Computed values

r2SCAN run on TiCd2O4 (Pbam) finished: formation energy per atom = -2.13 eV atom⁻¹
r2SCAN run on Sc8As3Se4 (C2/m) (remark: 67% if the elements aren't told apart) finished: proportion of the equilibrium particle surface occupied by the dominant facet type = 34 %
the study of adsorption in BEEF-vdW (on RPBE's structures) run on Al2Fe3 (Fdd2), (101)-oriented surface finished: BEEF-vdW error estimate for E_ads(N) = 0.33 eV
r2SCAN run on Mg2PN3 (Cmc21), (100) surface finished: surface energy σ = 1.52 J/m2
r2SCAN run on Ho8PtCu8Pb7 (Fmm2) finished: density = 11.09 g cm⁻³, E_hull (compound itself excluded from the hull) = 97 meV per atom, density of states at the Fermi level = 0.36 per eV per atom
r2SCAN+rVV10 run on GaY3O6 (Cmc2_1) finished: density = 5.46 g cm⁻³, E_hull (compound itself excluded from the hull) = -2 meV per atom, E_coh = 6.82 eV atom⁻¹
r2SCAN+U run on Ir8TiNi7La16O48 (P-1) (remark: the magnetic order is undecided) finished: net magnetic moment μ = 0.05 Bohr magnetons per atom
r2SCAN+U run on NiMgSiO4 (Imma), (010)-oriented surface finished: surface energy σ = 1.98 J/m2
r2SCANh run on Sn15HfMg16O48 (R3) finished: net magnetic moment μ = 0.00 Bohr magnetons per atom
r2SCAN+rVV10 run on PtZr3C (Pnma), (120)-oriented surface finished: work function Φ = 3.42 eV
r2SCAN+rVV10 run on Sn3Pb (P-4m2), (201)-oriented surface finished: surface energy σ = 0.69 J/m2
r2SCAN+rVV10 run on SnAu2TeS2 (Imm2) finished: static dielectric constant for point-charge screening = 16.2
r2SCAN run on Rh4Ru (R-3m) finished: formation energy per atom = 0.01 eV atom⁻¹
r2SCAN+rVV10 run on MnZn3Hg8Se12 (P1) finished: mean atomic volume = 26.8 Å³/atom
PBEsol run on Ni2La3Si2N3 (I4/mmm), neutral N vacancy finished: change in total supercell magnetisation on introducing a vacancy = 1 μ_B
r2SCAN run on Fe2P2O7 (P-1), (001) surface finished: valence band maximum below the vacuum level = 4.53 eV
r2SCAN run on gersdorffite (nickel sulfarsenide) (P2_13) finished: mean atomic volume = 15.2 Å³/atom; vs expt.: volume = 15.28 Å³/atom (diffraction)
r2SCAN+U+rVV10 run on VTi3O8 (C222) finished: density = 3.93 g cm⁻³, E_hull (compound itself excluded from the hull) = 120 meV per atom
r2SCAN run on W8Sn7PtO32 (C2) finished: net magnetic moment μ = 0.00 Bohr magnetons per atom
r2SCAN+rVV10 run on YS2H2Cl (P2_1/m) finished: formation energy per atom = -1.36 eV atom⁻¹
r2SCAN+D4 run on CuBiTe2 (Pnma), neutral Te vacancy finished: change in total supercell magnetisation on introducing a vacancy = 0.00 μ_B
r2SCAN run on Y2SiS (I41/amd), neutral S vacancy finished: change in total supercell magnetisation on introducing a vacancy = 0.00 μ_B
r2SCAN+U run on Mn2CeGe4O12 (P4/nbm), native O interstitial finished: O binding energy (one added atom) = -0.09 eV, volume occupied by a single inserted O atom = -11.4 Å^3, change in total cell magnetisation on addition of one oxygen atom = 0.00 μ_B, magnitude of the relaxation volume of a single O interstitial = 11.43 Å^3
an optimally tuned hybrid with spin-orbit coupling run on ZnBeO2 (Pna21) finished: calculated band gap = 6.00 eV